Calculated properties

| Crystal | Symmetry | System | experiment | Theory | Remark | Result |
|---|---|---|---|---|---|---|
| tetragonal GeO2 | - | +0.8% [100] uniaxial strain | unstrained GeO2 (P42/mnm): static permittivity = 14.5 (single crystal, in the basal plane, infrared reflectance) | DFT-PBEsol | - | static k value 14 |
| Cd4Mg2Se3Te3 | P3m1 | -1.6% [11-20] uniaxial strain | - | revPBE+D3(BJ) | - | computed bandgap energy 0.5 eV |
| ordered InGa0.5Al0.5O3 | P-6m2 | - | - | DFT (r2SCAN) | - | Debye temperature ΘD from the average sound velocity 563.5 K |
| baddeleyite O2Ti | - | - | O2Ti (anatase, I41/amd): smallest direct gap = 3.5 eV | GW (G0W0@PBEsol) | - | computed min. direct gap 3.760 eV |
| ordered AlAs0.25Sb0.75 | P-43m | - | - | PET-OMat-S (machine-learned potential) | - | bulk modulus B 52 GPa |
| BiCe2O6Ru | P4/mmm | - | - | DFT-PBEsol | doubtful | density ρ 8.088 g/cm^3; average nearest-neighbor distance 2.182 Å; unit-cell parameter a 5.841 Å; unit-cell parameter c 4.130 Å; ⟨dNN⟩ (Bi site, 6-fold coordination) 2.137 Å |
| ordered HfGe0.5Si0.5O4 | Cmm2 | - | - | PBE0@PBE | - | computed min. direct gap 5.435 eV |
| ordered Sc0.5Al0.5N | R-3m | - | - | DFT-PBE | - | V/N 10 Å3/atom |